DFT results

Within DFT (r2SCAN), GaMgTh (space group P-62m, no. 189) (remark: the magnetic order is undecided) is found to have a largest atom-resolved magnetic moment of 0.12 μ_B, a saturation magnetization of 0.06 T, an absolute spin polarisation at the Fermi level of 0.0 % and an energy gain of the FM state over the most stable alternative spin configuration of 2 meV per magnetic atom. HoFeO3 (holmium ferrite) (space group Pnma, no. 62) was studied in DFT (r2SCAN) (remark: 4f moments left out), where its largest atom-resolved magnetic moment equals 3.80 μ_B, its saturation magnetization equals 0.00 T and its energy gain of the FM state over the most stable alternative spin configuration equals -280 meV per magnetic atom. In experiments on HoFeO3 (Pnma), the ordered moment is 7.5 μB (for Ho, 1.25 K, neutron powder diffraction) and the saturation magnetisation is 0.0091 T (orthoferrite, weak net moment). Within DFT (r2SCAN), PbZr2Li (space group F-43m, no. 216) is found to have a largest atom-resolved magnetic moment of 1.31 μ_B, a saturation magnetization of 0.46 T, an absolute spin polarisation at the Fermi level of 28 % and an energy gain of the FM state over the most stable alternative spin configuration of 62.9 meV per magnetic atom. Within DFT (r2SCAN), Ga2CoMn (space group I4/mmm, no. 139) (remark: the magnetic order is undecided) is found to have a largest atom-resolved magnetic moment of 3.54 μ_B, a saturation magnetization of 0.00 T, an absolute spin polarisation at the Fermi level of 0.0 % and an energy gain of the FM state over the most stable alternative spin configuration of -3 meV per magnetic atom. Experimentally, Ga2CoMn (Fm-3m) has a saturation moment per atom of 0.335 μB (5 K, magnetometry). CrSeCl (space group F-43m, no. 216) was studied in r2SCAN+rVV10, where its largest atom-resolved magnetic moment equals 2.95 μ_B, its saturation magnetization equals 0.00 T and its energy gain of the FM state over the most stable alternative spin configuration equals -9 meV per magnetic atom. Within DFT (r2SCAN), SnNiFe (space group P6_3/mmc, no. 194) is found to have a largest atom-resolved magnetic moment of 2.84 μ_B, a saturation magnetization of 0.00 T, an absolute spin polarisation at the Fermi level of 0.0 % and an energy gain of the FM state over the most stable alternative spin configuration of -35 meV per magnetic atom. Ru3UB (space group Pm-3m, no. 221) was studied in DFT (r2SCAN), where its largest atom-resolved magnetic moment equals 1.51 μ_B, its saturation magnetization equals 0.15 T, its absolute spin polarisation at the Fermi level equals 59 % and its energy gain of the FM state over the most stable alternative spin configuration equals 62 meV per magnetic atom. ULiSiO5 (space group Aem2, no. 39) was studied in DFT (r2SCAN), where its largest atom-resolved magnetic moment equals 0.89 μ_B, its saturation magnetization equals 0.00 T and its energy gain of the FM state over the most stable alternative spin configuration equals -7 meV per magnetic atom.